Calculated properties

At the HSE06@PBE level, monoclinic Br<sub>7</sub>Ca<sub>4</sub>I (Cm) shows a calculated band gap of 5.19 eV.
At the HSE06@PBE level, a 2D sheet of tetragonal MgO<sub>2</sub>Pb (P4mm) (4L) shows a calculated band gap of 2.58 eV.
According to PBE, the (001) surface plane of monoclinic BCsSe<sub>3</sub> (P2<sub>1</sub>/c) (6.1 Å thick layer) has a calculated band gap of 1.55 eV.
According to HSE06@PBE, a 2D sheet of AlIn<sub>5</sub>Te<sub>6</sub> has a calculated band gap of 2.18 eV.
At the GLLB-SC level, the (11-20) surface of wurtzite InP (P63mc) (8.3 Å film) shows a calculated band gap of 2.73 eV. Experimentally, InP (P63mc) has a band gap of 1.42 eV (nanostructure, 300 K, photoluminescence).
According to PBE, a sheet of ZrTiTe2Se2 has a calculated band gap of 0.00 eV.
According to WC, the (10-10) surface of w-BN (P63mc) (13.2 Å film) has a calculated band gap of 3.77 eV. In experiments on bulk BN (phase not stated), the band gap is 5.9 eV (298 K).
At the HSE06 level, a 2D sheet of monoclinic MoS<sub>8</sub>W<sub>3</sub> (Cm) (thickness 1 layer) shows a calculated band gap of 2.46 eV. Experiment gives Mo0.25W0.75S2 (alloy, P63/mmc) a band gap of 2.27 eV (1 layer, 300 K, scanning tunnelling spectroscopy).
At the PBE0@PBE level, rhombohedral Cs<sub>2</sub>O (R-3m) shows a calculated band gap of 2.50 eV. Measurements on Cs2O (R-3m) find a band gap of 2.0 eV (n-type).
According to HSE06+D3(BJ), the (11-20) surface plane of trigonal In<sub>2</sub>PSb (P3m1) (17.8 Å thick layer) has a calculated band gap of 0.63 eV.
At the RPBE+D3(BJ) level, the (110) surface plane of CsCl-type CsI (Pm-3m) (12.7 Å thick layer) shows a calculated band gap of 3.65 eV. When bulk CsI (Pm-3m) is measured, the band gap is 6.4 eV.
At the PBEsol level, a free-standing 2D crystal of Al4Te2SeS shows a calculated band gap of 1.68 eV.
At the r²SCAN level, the (100) surface plane of orthorhombic InNi<sub>2</sub>Sb (Pmn2<sub>1</sub>) (7.7 Å thick layer) shows a calculated band gap of 0.00 eV.
According to PBE, a 2D sheet of CdI2-type Br<sub>2</sub>Mg (P-3m1) (2L) has a calculated band gap of 4.70 eV. As measured, bulk Br2Mg (P-3m1) has a band gap of 8.2 eV.
At the HSEsol level, Pb4SSeTe2 (P-1) shows a calculated band gap of 0.84 eV.
At the RPBE level, hexagonal Mg<sub>2</sub>Ni (P6<sub>2</sub>22) shows a calculated band gap of 0.00 eV.
According to PBEsol, β-O<sub>7</sub>Si<sub>2</sub>Y<sub>2</sub> (C2/m) has a calculated band gap of 4.83 eV.
According to PBE, the (111) surface plane of awaruite (FeNi<sub>3</sub>) (8.2 Å thick layer) has a calculated band gap of 0.00 eV.
At the r2SCAN+rVV10 level, orthorhombic GeSe<sub>2</sub>Sn (Pmc2<sub>1</sub>) shows a calculated band gap of 0.82 eV.
At the PBEsol level, the (100) surface plane of tetragonal Ru<sub>2</sub>Si<sub>2</sub>Y (I4/mmm) (4.1 Å thick layer) shows a calculated band gap of 0.00 eV.
At the PBE+D3 level, a 2D sheet of rhombohedral S<sub>3</sub>Sb<sub>2</sub> (R-3m) (2L) shows a calculated band gap of 0.53 eV. Experiment gives bulk S3Sb2 (orthorhombic) a band gap of 1.7 eV (0 K, approximate).
At the HSE06@PBE level, the (10-10) surface plane of cinnabar-type HgTe (11.0 Å thick layer) shows a calculated band gap of 1.43 eV. When bulk HgTe (phase not stated) is measured, the band gap is 0.0 eV (zero-gap material).
At the r2SCAN+rVV10 level, monoclinic MoReTe<sub>8</sub>W<sub>2</sub> (Pm) shows a calculated band gap of 0.00 eV.
According to HSE06, a sheet of WMo3O12 (Amm2) (1 layer) has a calculated band gap of 1.14 eV.
According to PBEsol, monoclinic GeO<sub>7</sub>Sc<sub>2</sub>Si (Cm) has a calculated band gap of 4.47 eV.
At the HSE06 level, the (001) surface plane of NaCl-type BrCs (3.6 Å thick layer) shows a calculated band gap of 5.09 eV. Experimentally, bulk BrCs (Pm-3m) has a band gap of 7.3 eV.
According to HSEsol, the (110) surface plane of tetragonal Pb<sub>2</sub>SSe (P4/mmm) (6.0 Å thick layer) has a calculated band gap of 1.81 eV. Experimentally, bulk PbS0.5Se0.5 (alloy, Fm-3m) has a band gap of 0.33 eV (300 K).
At the HSE06 level, the (11-20) surface plane of trigonal AlAsGaSb (P3m1) (4.2 Å thick layer) shows a calculated band gap of 2.30 eV.
At the r²SCAN level, the (010) surface plane of monoclinic GeNbSiTi (Cm) (5.4 Å thick layer) shows a calculated band gap of 0.00 eV.
According to PBEsol, rhombohedral LiNbS<sub>3</sub> (R-3) has a calculated band gap of 0.89 eV.
At the HSE03 level, InGaTe2 (P63mc) shows a calculated band gap of 0.50 eV.
At the PBE level, the (110) surface plane of AsGa (8.1 Å thick layer) shows a calculated band gap of 1.10 eV. Measurements on bulk AsGa (sphalerite, F-43m) find a band gap of 1.43 eV (at Γ).